1. PtSnSe3 in P-1, C2/m order: rev-vdW-DF2 volume per atom 26.8 A^3/atom
2. Ti6IrBi in Pm-3: DFT (PBEsol) volume per atom 16.5 A^3/atom
3. Ti2FePdSb2 in I-42d, at 5 GPa: HSE06 hybrid DFT volume per atom 17.3 A^3/atom
4. Cr3Au5 in Cmmm, at 6 GPa: PET-OMat-S (machine-learned potential) (remark: not the ground state) volume per atom 16.4 A^3/atom
5. WVSTe3 in P3m1, spins ferromagnetic: rev-vdW-DF2 volume per atom 23.3 A^3/atom
6. CaWO4 in P2/c: PET-MAD-S 1.6 (machine-learned potential) volume per atom 12.6 A^3/atom [experiment: CaWO4 (I41/a): volume 13.03 Å³/atom (diffraction)]
7. Zr4HfAlN6 in C2/m, -0.5% biaxial strain in the (001) plane: r2SCAN meta-GGA volume per atom 12.8 A^3/atom
8. NpNi2Si2 in I4/mmm: HSE06 hybrid DFT volume per atom 14.8 A^3/atom
9. Ru5Ni3 in Im-3m: r2SCAN meta-GGA volume per atom 12.7 A^3/atom
10. C2N2Se in Cmce: r2SCAN+D3(BJ) volume per atom 20.4 A^3/atom [experiment: C2N2Se (Pbca): volume 20.38 Å³/atom (diffraction)]
11. CoNi2Ag3Sn6 in Pm: r2SCAN meta-GGA volume per atom 19.5 A^3/atom
12. Li6AsSb in P-6m2: WC volume per atom 18.1 A^3/atom
13. PbCdSTe in R3m: PET-MAD-S 1.6 (machine-learned potential) volume per atom 27.3 A^3/atom
14. Ba5AgZn4 in P4/mmm: GAM volume per atom 37.9 A^3/atom
15. Cr3C2 in Cmcm, +2% biaxial strain in the (001) plane: DFT (PBEsol) volume per atom 8.9 A^3/atom [experiment: unstrained Cr3C2 (Pnma): volume 9.02 Å³/atom (diffraction)]
16. Co4Pd3Ni in Immm: EAM (force field) volume per atom 12.7 A^3/atom
17. Sc4RhCo2Hg in R-3m, -2.4% biaxial strain in the (0001) plane: DFT (PBEsol) volume per atom 16.3 A^3/atom
18. B2 RuGa: HSE06 hybrid DFT volume per atom 13.4 A^3/atom [experiment: volume 13.64 Å³/atom (diffraction)]
19. MgNi2 in Pnma: HSE06 hybrid DFT volume per atom 12.4 A^3/atom [experiment: MgNi2 (P63/mmc): volume 13.29 Å³/atom (diffraction)]
20. Mo3Al2C in P4132, -1.6% uniaxial strain along [111]: DFT (PBEsol) volume per atom 13.2 A^3/atom
21. Ti5Pb in Cmmm, +1% biaxial strain in the (001) plane: DFT (PBEsol) volume per atom 17.8 A^3/atom
22. BaPbTi2O6 in Amm2, +1.6% uniaxial strain along [010]: SCAN volume per atom 12.8 A^3/atom
23. MnCo2Al in Fm-3m, +0.8% biaxial strain in the (110) plane: MACE-MPA-0 (machine-learned potential) volume per atom 11.8 A^3/atom
24. HgZn5STe3Se2 in Pm: HSE06 hybrid DFT volume per atom 26.3 A^3/atom
25. Fe2Pt3Ni2 in Cm: r2SCAN meta-GGA volume per atom 13.3 A^3/atom
26. BaSrCa4P2Bi2 in I4mm: r2SCAN meta-GGA volume per atom 37.0 A^3/atom
27. famatinite Cu3SbS4, -1.6% uniaxial strain along [110]: DFT (PBEsol) volume per atom 18.9 A^3/atom [experiment: unstrained Cu3SbS4 (I-42m): volume 19.55 Å³/atom (diffraction)]
28. Tl2NiSnTe4 in I-42m: r2SCAN meta-GGA volume per atom 32.5 A^3/atom
29. CI2Se4 in Pna21, at 2 GPa: r2SCAN+rVV10 volume per atom 26.8 A^3/atom
30. Y2Ru2O7 in Fd-3m, -1.5% uniaxial strain along [001]: r2SCAN meta-GGA volume per atom 11.9 A^3/atom
31. Cu6GeO8 in Fm-3m, at 6 GPa: rMS-RPBEl volume per atom 12.2 A^3/atom
32. BaFe2Se4 in I4/m, +1.5% biaxial strain in the (001) plane: DFT (PBEsol) (remark: not the ground state) volume per atom 22.8 A^3/atom